r²SCAN predicts that Pd4Ga3Ge (R3) has an atomic volume of 14.9 Å^3/atom.
Stillinger-Weber (force field) predicts that Cd2HgSTe2 (I-4m2) has an atomic volume of 30.6 Å^3/atom.
r²SCAN predicts that TiMo (Pmmn) has an atomic volume of 16.0 Å^3/atom.
rev-vdW-DF2 predicts that Ir2IBr5 (P1) has an atomic volume of 28.2 Å^3/atom.
rev-vdW-DF2 gives Ga2Te4S (C2/m) an atomic volume of 29.4 Å^3/atom.
r2SCAN-L predicts that Ag6SnSb (P-6m2) has an atomic volume of 19.6 Å^3/atom.
PBEsol gives Zr2Se (Cmcm) an atomic volume of 21.1 Å^3/atom. In experiments on Zr2Se (Pnnm), the volume is 19.98 Å³/atom (diffraction).
PBEsol predicts that ScRhGe (P-62m) has an atomic volume of 16.1 Å^3/atom.